Computed values

Mg2Si [Fm-3m] was studied in r²SCAN0, where its calculated direct gap E_g^dir equals 3.50 eV. In experiments on it, the smallest direct gap is 2.1 eV (fluorite, Γ15 to Γ1 transition, from optical spectra). Within LAK, HgYCsSe3 [Cmcm] is found to have a calculated direct gap E_g^dir of 2.04 eV. As measured, it has a band gap of 2.54 eV (orthorhombic, single crystal, (001) face, measured on (001) crystal face). InAlP2 [I-42d] (on the r2SCAN structure) was studied in r²SCANh, where its calculated direct gap E_g^dir equals 2.46 eV. In experiments on In0.5Al0.5P (zincblende random alloy, F-43m), the smallest direct gap is 2.6 eV (film, low-temperature optical absorption). K4GeP4S12 [C2/c] was studied in hybrid DFT (HSE06), where its calculated direct gap E_g^dir equals 3.42 eV. Within r²SCAN0, Na2Be4(B2O5)(BO3)2 [P1] (on the r2SCAN structure) is found to have a calculated direct gap E_g^dir of 7.91 eV. Within TASK, Bi2O2Se [I4/mmm] (based on the r2SCAN crystal structure) is found to have a calculated direct gap E_g^dir of 2.34 eV. Within HSE06+D3, BiAgCs2Br6 [Fm-3m] is found to have a calculated direct gap E_g^dir of 3.23 eV. As measured, BiAgCs2Br6 (Fm-3m) has a smallest direct gap of 2.5 eV (film, optical absorption). Within LAK, B1 NaF (based on the r2SCAN crystal structure) is found to have a calculated direct gap E_g^dir of 7.10 eV. In the lab, NaF (Fm-3m) shows a band gap of 11.5 eV (approximate value).